First-principles data

When cubic HgTi3 (#221) is calculated with r2SCAN, the computed band gap is 0.00 eV.
We ran GW (G0W0 from PBE) on Ca3PCl3 perovskite (strained +3.6% in shear between [110] and [001]) and found that its computed band gap is 3.32 eV.
When rock-salt InP (Fm-3m) is calculated with PBE+D4, the computed band gap is 0.00 eV. As measured, InP (F-43m) has a band gap of 1.29 eV (298 K).
When PtPdSi2 (Pmc21) (-1% biaxial strain in the (001) plane) is calculated with PBE, the computed band gap is 0.00 eV.
When monoclinic CaPbHfTiO6 (#6) is calculated with HSE06 (remark: doubtful: the cell's symmetry or starting geometry may have kept it from a lower structure), the computed band gap is 4.27 eV.
We ran HSE06+D3(BJ) on trigonal GaAlNP (#156) and found that its computed band gap is 0.00 eV.
When hexagonal Mg3Cd (#194) is calculated with revPBE, the computed band gap is 0.00 eV.
When Cu4In3Sn (Pmm2) is calculated with PBEsol, the computed band gap is 0.00 eV.
We ran r2SCAN on orthorhombic Te2Ta2Se9 (#43) and found that its computed band gap is 0.55 eV.
When GaInN2 (P-4m2) is calculated with HSE06@PBE, the computed band gap is 1.33 eV. When In0.5Ga0.5N (alloy, wurtzite, P63mc) is measured, the band gap is 1.75 eV (film, 295 K, optical absorption).
When trigonal Cd3Zn3Se2Te4 (#156) (uniaxial strain ∥ [1-100]: +1%) is calculated with PBE+D3(BJ), the computed band gap is 0.18 eV.
We ran HSE06@PBE on erniggliite (Tl2As2SnS6) (+2.4% (0001) biaxial strain, out-of-plane dimension fixed) and found that its computed band gap is 1.35 eV. Experimentally, unstrained Tl2As2SnS6 (P-3) has a band gap of 1.68 eV (powder, diffuse reflectance).
When TaNbC2 (Imm2) is calculated with RPBE, the computed band gap is 0.00 eV.
When SrCa3Si8 (C222) (-2.4% uniaxial strain along [010]) is calculated with PBEsol, the computed band gap is 0.00 eV.
When monoclinic InAlAsBi (#6) (in the InAlAsSb lattice) is calculated with PBE+D3, the computed band gap is 0.00 eV.
When cubic Cs4TiSe4 (#215) is calculated with HSE06, the computed band gap is 3.15 eV.
When monoclinic Zr3CN2 (#12) (in the Ti3CN2 lattice) is calculated with optB88-vdW, the computed band gap is 0.00 eV.
When fluorite-type strontium chloride (initially fluorite-type) is calculated with PBE, the computed band gap is 5.45 eV. In experiments on it, the band gap is 7.5 eV (Cl K and L2).
We ran rSCAN on WMoO6 (P4mm) and found that its computed band gap is 0.48 eV.
When Ba2ScNbO6 (P4/mmm) is calculated with PBE, the computed band gap is 0.52 eV.
We ran LAK on rhombohedral Be2Ir4GaAl (#166) and found that its computed band gap is 0.00 eV.
We ran AM05 on hexagonal ZrN (zirconium nitride) (#194) (uniaxial strain ∥ [0001]: +1%) and found that its computed band gap is 0.00 eV. Measurements on unstrained ZrN (NaCl type, Fm-3m) find a band gap of 0 eV (a metal, no gap).
We ran optB88-vdW on orthorhombic LaZrNO2 (#24) and found that its computed band gap is 2.29 eV. Experiment gives LaZrNO2 (Pnma) a band gap of 2.8 eV.
When trigonal Ru2RhPt (#156) is calculated with revTPSS, the computed band gap is 0.00 eV.
We ran r2SCAN on orthorhombic PtNiSi2 (#31) (+1.6% (100) biaxial strain, out-of-plane dimension fixed) and found that its computed band gap is 0.00 eV.
When orthorhombic MnCoPd2 (#47) (uniaxial strain ∥ [001]: +1%) is calculated with LAK, the computed band gap is 0.00 eV.
We ran PBE on tetragonal TlGaTe2 (thallium gallium telluride) (#140) (uniaxial strain ∥ [001]: -3%) and found that its computed band gap is 0.48 eV. In experiments on unstrained TlGaTe2 (I4/mcm), the band gap is 1.2 eV (indirect).
We ran PBEsol on As2Sb2SeTe5 (Pm) (+0.5% biaxial strain in the (001) plane) (remark: doubtful: the gap is so narrow that the bands may be crossed or inverted) and found that its computed band gap is 0.14 eV.
We ran r2SCAN on tetragonal ZrO2 (zirconium dioxide) (#137) and found that its computed band gap is 4.68 eV. Experimentally, it has a band gap of 5.8 eV (tetragonal).
When orthorhombic PbSnS2 (#26) is calculated with HSE06, the computed band gap is 1.32 eV. In the lab, PbSnS2 (Pnma) shows an optical gap of 1.05 eV.
We ran HSE06 on trigonal Al3PAsSb (#156) and found that its computed band gap is 1.24 eV.
We ran PBE on Hf2ZrC3 (P-3m1) and found that its computed band gap is 0.00 eV.